compound	space group	system	method	remark	result	experiment
FeS2Tl	I-4m2	-	r2SCAN	-	crystallographic density Dx 5.93 g/cc; cohesive energy of the solid 3.69 eV per atom	FeS2Tl (raguinite): density = 6.29 g/cm³ (calculated from measured cell)
Bi2InK	I4/mmm	-	LDA	-	magnetic moment per atom 0.0 Bohr magnetons per atom	-
LiCu3Ni4O8	C2/m	-	r2SCAN	the magnetic order is undecided	max. atomic moment 1.59 Bohr magnetons; μ0M 0.12 T; Fermi-level spin polarization magnitude 65 %	-
In2CrTe4	C2	-	r2SCAN+rVV10	-	calculated Eg (direct) 0.34 eV	-
AlCl6Cs2Cu	I-42m	-	r2SCAN+rVV10	-	magnetic moment per atom 0.0 Bohr magnetons per atom	-
La4O4Se3	Amm2	-	PBE	-	volume per atom 21 Å³/atom	volume = 21.02 Å³/atom (298 K, diffraction)
O8PbSn3	Pmmm	-	r2SCAN+rVV10	-	volume per atom 12 Å³/atom	-
Br4I2LiNb	C2	-	HSEsol	-	magnetic moment per atom 0.0 Bohr magnetons per atom	-
ThIrB	P212121	-	r2SCAN	-	formation energy from the elements -0.7 eV per atom	-
K2O	I4/mmm	-	HSE06	-	volume per atom 46 Å³/atom	K2O (Fm-3m): volume = 22.22 Å³/atom (diffraction)
Be5I10Se2Zn2	P1	-	r2SCAN	-	volume per atom 30 Å³/atom	-
CaSnN2	R-3m	-	HSE06	-	calculated Eg (direct) 2.90 eV	band gap = 2.3 eV (UV-vis diffuse reflectance)
Cu4Au3	R-3m	-	r2SCAN	-	magnetic moment per atom 0.0 Bohr magnetons per atom	-
magnesium thioaluminate (MgAl2S4)	I-42d	-	r2SCAN	-	crystallographic density Dx 2.36 g/cc; energy above the convex hull of competing phases 56 meV atom⁻¹; cohesive energy of the solid 4.30 eV per atom	-
bismuth oxysulfide (Bi2O2S)	Cmce	-	r2SCAN+D4	-	volume per atom 18 Å³/atom	-
MgGeTeO6	P312	-	r2SCAN	-	volume per atom 11 Å³/atom	-
NaVN2	Pna21	-	the RPA on formation and cohesion (on r2SCAN's orbitals)	-	RPA-calculated E_form -0.65 eV per atom	-
N2OS3U3	Pmmn	-	r2SCAN+rVV10	-	volume per atom 16 Å³/atom	-
cubic cobalt(II) oxide	Fm-3m	-	r2SCAN	-	crystallographic density Dx 6.58 g/cc; cohesive energy of the solid 4.86 eV per atom	density = 6.46 g/cm³, cohesive energy = 911.8 kJ/mol (298.15 K, atomisation enthalpy at 298 K)
MgCrN2	P63/mmc	-	r2SCAN	-	max. atomic moment 0.94 Bohr magnetons; μ0M 0.00 T; E(lowest non-FM order) − E(FM) -33 meV per magnetic atom	-
BBaH5	Pmmn	-	r2SCAN	-	crystallographic density Dx 3.28 g/cc; energy above the convex hull of competing phases -19 meV atom⁻¹; cohesive energy of the solid 3.36 eV per atom	-
AgCl6CuRb2	Fm-3m	-	r2SCAN+rVV10	-	crystallographic density Dx 3.85 g/cc; cohesive energy of the solid 3.09 eV per atom; DOS at the Fermi level 0.267 per eV per atom	-
double perovskite La2NiO6Ru	-	-	r2SCAN	-	formation energy from the elements -2.5 eV per atom	-
Hf2LuO8Ta	P1	treated as non-magnetic	r2SCANh	-	volume per atom 11 Å³/atom	-